Calculated properties

compound & symmetry & system & theory & result & expt. \\
\hline
La2SeF2Cl2 & R-3m & two-dimensional crystal, 1-layer & HSE06+D3 & computed lowest direct bandgap 3.782 eV; harmonic mean of the directional hole effective masses 0.588 mₑ & - \\
Cu2LiKCl4 & I222 & (100)-oriented surface, 12.7 Å thick & HSE06 & computed lowest direct bandgap 4.048 eV & - \\
GaIn5TeSe5 & Cm & two-dimensional crystal, 1-layer & HISS & computed lowest direct bandgap 2.457 eV; harmonic mean of the directional hole effective masses 0.283 mₑ & - \\
PbGe2F6 & C2/m & (010) surface, 10.4 Å film & HISS+SOC & computed lowest direct bandgap 4.805 eV & - \\
SbTeSe & C2/m & - & HSE06 & computed lowest direct bandgap 0.833 eV & - \\
AlNbO4 & P21212 & - & HSE06 & computed lowest direct bandgap 4.207 eV & - \\
AlBa3N3 & P63/m & (0001)-oriented surface, 11.1 Å thick & PBEsol & computed lowest direct bandgap 0.729 eV & - \\
orthorhombic silver thiogallate & - & (010)-oriented surface, 7.9 Å thick & HSE06 & computed lowest direct bandgap 2.865 eV & AgGaS2 (Pna21): band gap = 2.7 eV (nanostructure, 295 K, optical absorption) \\
lithium tungsten oxide-IV & C2/c & (001)-oriented surface, 12.5 Å thick & LDA & computed lowest direct bandgap 3.872 eV & - \\
Ge3Si & Pmm2 & (010)-oriented surface, film thickness: 6.5 Å, termination: H & HSE06 & computed lowest direct bandgap 1.510 eV & - \\
Al3InP2Sb2 & P3m1 & (11-20)-oriented surface, 10.4 Å thick & HISS+SOC & computed lowest direct bandgap 1.879 eV & - \\
PbSn2SSe2 & I4/mmm & (110) surface, 14.8 Å film & sX-LDA & computed lowest direct bandgap 0.237 eV & - \\
Mo2SeTe3 & P2/m & two-dimensional crystal, 1-layer & HSE06 & computed lowest direct bandgap 1.579 eV; harmonic mean of the directional hole effective masses 0.607 mₑ & - \\
ScSeS & P-1 & - & SOGGA & computed lowest direct bandgap 1.175 eV & - \\
La2OS2 & - & (010) film, about 8 Å thick (on the ordered crystal's own axes), with Se for the outermost S & HISS & computed lowest direct bandgap 2.841 eV & - \\
SrKSb & P63/mmc & (11-20)-oriented surface, 11.5 Å thick & HISS & computed lowest direct bandgap 0.782 eV & - \\
ZnHg2Se3 & P3m1 & (11-20)-oriented surface, 8.4 Å thick & r2SCAN & computed lowest direct bandgap 1.178 eV & - \\
TaFr2OCl5 & I4mm & (100)-oriented surface, 3.5 Å thick & HISS & computed lowest direct bandgap 4.917 eV & - \\
AlGa5P4As2 & Cm & (010)-oriented surface, 11.7 Å thick & HISS+SOC & computed lowest direct bandgap 2.525 eV & - \\
KIrS2 & P-3m1 & (11-20) surface, 7.3 Å film & HSE12+SOC & computed lowest direct bandgap 1.832 eV & - \\
ZnCdSSe & Pm & - & HSE06 & computed lowest direct bandgap 2.024 eV & Cd0.5Zn0.5S0.5Se0.5 (wurtzite, P63mc): band gap = 2.45 eV (film, 300 K, optical transmission) \\
Ba2Si3O8 & P21/c & (001) surface, 13.9 Å film & r2SCAN & computed lowest direct bandgap 1.989 eV & - \\
InPS2Se2 & C2 & (100)-oriented surface, 5.9 Å thick & PBEsol & computed lowest direct bandgap 1.223 eV & - \\
PtNa2S2 & Immm & - & HSE06 & computed lowest direct bandgap 2.667 eV & - \\
calcium nitride & C2/m & (100)-oriented surface, 19.4 Å thick & HSE12s & computed lowest direct bandgap 1.327 eV & bulk Ca3N2 (α, anti-bixbyite, Ia-3): band gap = 1.55 eV \\
Ca3VN3 & Cmcm & (001) surface, 10.0 Å film & r2SCAN+D3(BJ) & computed lowest direct bandgap 0.750 eV & - \\
Ga2S2Te & Cc & - & HSE06 & computed lowest direct bandgap 2.676 eV & - \\
Pb2HgBr4 & C2/m & (001)-oriented surface, 21.7 Å thick & PBEsol+D3 & computed lowest direct bandgap 1.929 eV & - \\
CdMgO2 & Pmmn & (010)-oriented surface, 6.7 Å thick & HSEsol & computed lowest direct bandgap 2.921 eV & - \\
HgCaSrP2 & Cmc21 & (110)-oriented surface, 12.3 Å thick & vdW-DF3-opt2 & computed lowest direct bandgap 0.676 eV & - \\
ZrLa2CaO6 & P21/c & (010)-oriented surface, 12.0 Å thick & SG4 & computed lowest direct bandgap 3.561 eV & - \\
Mo3S2Se4 & Cm & sheet, 2 layers & HISS & computed lowest direct bandgap 1.603 eV; harmonic mean of the directional hole effective masses 1.054 mₑ & - \\